DFT results

We ran GGA-PBE on Ti2PtNiSi4 in Pm (+1.6% biaxial strain in the (001) plane) and found that its maximum first-shell Si–neighbour separation r_max is 2.943 angstrom and its lattice strain perpendicular to the (001) planes is -1.525 %.
When MgZnO2 in R-3m (-2% biaxial strain in the (0001) plane) is calculated with GGA-PBE, the lattice strain perpendicular to the (0001) planes is 1.151 %.
We ran PBEsol0 on Al2AsSb in P3m1 (-1% uniaxial strain along [1-100]) and found that its computed minimum direct energy gap is 1.737 eV.
We ran PET-OMat-S (machine-learned potential) on PtTl4 in Im-3m and found that its mean atomic volume is 31 Å^3/atom.
We ran r²SCAN on Sr2PbSnO6 in Fm-3m and found that its E_form is -2.2 eV/atom.
When InAlO3 in R32 (+1.5% uniaxial strain along [0001]) is calculated with optB88-vdW, the electron effective mass m* is 0.25 m₀.
We ran HSE06@PBE on SnGeSe2 in Pmc2_1 (-1% uniaxial strain along [100]) and found that its computed minimum direct energy gap is 1.275 eV.
We ran HSE06@PBE on MgZnHf2O6 in R3 and found that its computed minimum direct energy gap is 6.656 eV.
When Ti2SSe3 in P3m1 is calculated with LDA, the E_form is -1.2 eV/atom.
When CuSbSe2 in R3m is calculated with GGA-PBEsol (remark: doubtful: it includes the strain energy of another functional's geometry), the E_form is 0.0 eV/atom. Measurements on CuSbSe2 (Pnma) find a formation enthalpy of -98.4 kJ/mol (at 298 K, by electromotive force measurements).
When HgCdSb in F-43m (on the lattice of AgCdSb) is calculated with LDA, the lowest optical phonon frequency at Γ (imaginary shown as negative) is 123.2 cm-1.
When CoNiCuSn in P2_1/m is calculated with LDA, the net magnetic moment μ is 0.3 Bohr magnetons per atom.